Simulation summary

| Formula | Space group | Case | Functional | Remark | Result | lab value |
|---|---|---|---|---|---|---|
| trigonal Th2NAsO | P3m1 | +1.5% biaxial strain in (0001), no Poisson relaxation | r2SCAN+D3(BJ)-ATM | - | lowest q = 0 optical phonon frequency ν_opt (minus sign if imaginary) 87.55 1/cm; orientationally averaged electronic relative permittivity εr,∞ 8.543; zero-frequency electronic refractive index (directional average) 2.923 | - |
| monoclinic ZnGePAs | Cc | - | hybrid DFT (HSE06) | - | cell volume per atom 21.4 Å3/atom | - |
| tetragonal HfNb3 | P4/mmm | - | DFT (PBEsol) | - | lowest q = 0 optical phonon frequency ν_opt (minus sign if imaginary) 73.56 1/cm | - |
| rhombohedral HfZrTiN2 | R3m | - | MS0 | - | enthalpy of formation -1.51 eV atom⁻¹ | - |
| monoclinic Mg2Nb2Se7 | C2/m | - | DFT (PBEsol) | - | lowest q = 0 optical phonon frequency ν_opt (minus sign if imaginary) -105.8 1/cm | - |
| orthorhombic Ti4Bi2Sb5As | Amm2 | (010) plane strained biaxially by +1.2% | r2SCAN+D3(BJ)-ATM | - | cell volume per atom 21.8 Å3/atom | - |
| cubic Cu2O | Pn-3m | uniaxial strain ∥ [111]: +2.25% | DFT (r2SCAN) | without LO-TO splitting | maximum zone-center phonon frequency (no LO-TO splitting) 651 1/cm | unstrained Cu2O (cuprite, Pn-3m): highest zone-centre phonon = 605 cm⁻¹ (single crystal, infrared reflectance with Kramers-Kronig transformation) |
| trigonal GaAl2Sb3 | P3m1 | at a pressure of 8 GPa | evGW0@r2SCAN | - | calculated band gap 1.46 eV | - |
| orthorhombic Ni6BiSb | Cmmm | - | DFT (PBEsol) | - | K0 177 GPa | - |
| tetragonal Pd5Pt3Si4 | I-42m | - | hybrid DFT (HSE06) | - | cell volume per atom 15.3 Å3/atom | - |
| monoclinic W2S3Se | Pm | - | PET-MAD-S 1.6+D3(BJ) (machine-learned potential) | - | cell volume per atom 18.5 Å3/atom | - |
| triclinic PCl2Br | P1 | - | HSE06+D3(BJ) | - | electron band mass 0.55 m0 | - |